{"compound": "bismuth tetrathiophosphate (BiPS₄)", "space_group": "Ibca", "method": "r²SCANh", "formation energy [eV per atom]": -0.38}
{"compound": "SmBiW2O9", "space_group": "Pnma", "method": "HSE06+D3", "formation energy [eV per atom]": -2.30}
{"compound": "skutterudite CeFe₄P₁₂", "method": "RPBE", "length of lattice vector a [Å]": 7.833, "expt.": "a = 7.792 Å (filled skutterudite, X-ray diffraction)"}
{"compound": "indium orthovanadate-III", "method": "BLYP", "length of lattice vector a [Å]": 5.832, "length of lattice vector b [Å]": 8.827, "lattice constant c [Å]": 6.828, "expt.": "a = 5.758, b = 8.53, c = 6.587 Å (powder X-ray diffraction, on the paper's own axes)"}